formula; space group; system; functional; remark; result; experiment
tetragonal Cu8Si; I4/mmm; -; optB86b-vdW; -; "mass density 8.41 g cm⁻³; decomposition energy (negative if stable) 7 meV atom⁻¹; density of states at the Fermi level 0.30 per eV per atom"; -
tetragonal Ba3IrO7; P4/mbm; -; DFT-r2SCAN; -; formation energy from the elements -1.97 eV/atom; -
monoclinic NaLa5Mg4W4O24; Cm; -; DFT-HSE06; -; calculated VBM–CBM gap 4.60 eV; -
cubic MnFeCo2; Fm-3m; -; DFT-r2SCAN; -; "mass density 8.27 g cm⁻³; decomposition energy (negative if stable) 19 meV atom⁻¹; energy of cohesion 4.52 eV/atom; density of states at the Fermi level 0.38 per eV per atom"; -
antiperovskite Fe3RhN; -; -; DFT-r2SCAN; -; atomic volume 11.3 Å3/atom; -
orthorhombic Mg2CdTe3; Imm2; temperature: 300; r2SCAN+rVV10; -; lattice contribution to the c-axis thermal conductivity at 300 K from Boltzmann transport theory at the r2SCAN level 5.15 W/(m K); -
rhombohedral Sc2GeTe4; R-3m; -; DFT-HSE06; -; atomic volume 30.1 Å3/atom; -
hexagonal Ta2AuAl3; P6_3/mmc; -; DFT-PBEsol; -; "mass density 11.34 g cm⁻³; decomposition energy (negative if stable) -33 meV atom⁻¹; density of states at the Fermi level 0.25 per eV per atom"; -
tetragonal Li2MgHfS4; I-4m2; -; r2SCAN+rVV10; -; net magnetic moment μ 0.00 μB/atom; -
CuNi4Se8; F-43m; -; r2SCAN, harmonic; -; "maximum phonon frequency (r2SCAN) 278 cm-1; r2SCAN frequency of the softest cell-doubling mode (imaginary shown as negative) 44 cm-1; ratio of upper to lower edge energy of the lowest-energy phonon gap with the r2SCAN meta-GGA (taken as 1 if gapless) 1.07; volumetric lattice heat capacity CV/V at 298 K from r2SCAN harmonic phonons 2.021 MJ/(m³·K)"; -
orthorhombic Ag2SnSe2S; Cmc2_1; -; Boltzmann equation in r2SCAN+rVV10; -; average frequency-normalised phonon broadening at 300 K from r2SCAN including dispersion interactions 12.1 %; -
zinc-blende gallium phosphide; F-43m; temperature: 300; DFT-PBEsol; -; "largest principal value of the PBEsol BTE lattice thermal conductivity tensor at 300 K 101.25 W/(m K); directionally averaged isotopically pure lattice thermal conductivity κ_lat at 300 K from the Boltzmann transport equation with the PBEsol functional 112.59 W/(m K); PBEsol-BTE ratio of four-phonon to total scattering for heat-transporting modes at T = 300 K 20.1 %; phonon mean free path at 50% cumulative lattice thermal conductivity at 300 K (BTE, PBEsol) 776.1 nm; lattice thermal conductivity along the a axis at 300 K from the Boltzmann transport equation with the PBEsol functional 101.25 W/(m K); PBEsol phonon thermal conductivity in the b direction at 300 K from Boltzmann transport theory 101.25 W/(m K)"; thermal conductivity = 110 W/(m K) (298 K, undoped)
zinc-blende CdTe; F-43m; -; r2SCAN+rVV10; -; "wavenumber of the lowest optical phonon at the Γ point 140 cm-1; highest optical phonon frequency for q → 0 including the nonanalytic term 166 cm-1; mean polar phonon frequency 140 cm-1"; -
rhombohedral Sb8Se3(01-15) surface; R-3m; -; r2SCAN+rVV10; -; specific surface energy 0.47 J/m^2; -
Sc3S4; Cmmm; -; DFT-PBEsol; -; "ω_log 26.4 meV; electron–phonon coupling constant times mean square phonon energy 194 meV²"; -
rhombohedral NiSc7Br12; R-3; -; DFT-r2SCAN; without scattering by spins; "κph,a (300 K, r2SCAN BTE) 1.05 W/(m K); κ_lat,b (300 K, BTE, r2SCAN) 1.05 W/(m K); lattice contribution to the c-axis thermal conductivity at 300 K from Boltzmann transport theory at the r2SCAN level 1.37 W/(m K); direction-averaged phonon thermal conductivity of the isotopically pure crystal at 300 K from the Boltzmann transport equation with r2SCAN 1.16 W/(m K); highest principal lattice thermal conductivity (LTC) at 300 K from an r2SCAN phonon BTE calculation 1.37 W/(m K)"; -
Nb3AlC2; P63/mmc; -; isotropic Eliashberg theory in r2SCAN; -; superconducting critical temperature Tc from the isotropic Eliashberg equations 0.6 K; -
cubic MoIn4; Im-3m; compare: elements; RPBE; -; "V_RPBE 27.12 Å3/atom; energy of formation E_f at the RPBE level 0.039 eV/atom"; -
orthorhombic KHgP3O9; P2_12_12_1; -; r2SCANh, of the electrons alone, at long wavelengths; -; "birefringence magnitude 0.020; refr. index 1.612"; -
orthorhombic CaPbZr2O6; Pmc2_1; -; DD-r2SCANH with spin-orbit coupling; -; excess of the smallest direct bandgap over the fundamental bandgap at the DD-r2SCANH level 0.00 eV; -
Lu2O3; Ia-3; -; r2SCANh; without LO-TO splitting; highest-frequency Γ mode without LO–TO splitting 621 cm-1; highest zone-centre phonon = 612 cm⁻¹ (Raman)
tetragonal ordered Mg0.5Hg0.5Te; P-4m2; -; Boltzmann equation in r2SCAN; -; "coherence fraction κC/(κP + κC) at 300 K from r2SCAN BTE calculations 4.23 %; r2SCAN anisotropy ratio (max/min) of the lattice thermal conductivity κL at 300 K 1.34; lattice thermal conductivity along the least conductive direction at 300 K (r2SCAN) 1.11 W/(m K); mean fractional phonon linewidth ⟨Γ/ω⟩ at T = 300 K from r²SCAN 4.2 %; r2SCAN BTE lattice thermal conductivity at 300 K, averaged over x, y and z 1.37 W/(m K)"; -
monoclinic HgCd2Te3; Cc; -; strained cells' levels (r2SCAN, without spin-orbit coupling); -; electron DP constant 5.4 eV; -
tetragonal hafnium silicate (HfSiO4); I4_1/amd; -; HSE06, with r2SCAN's spin-orbit correction; -; calculated band gap energy Eg of the photodiode material 7.23 eV; -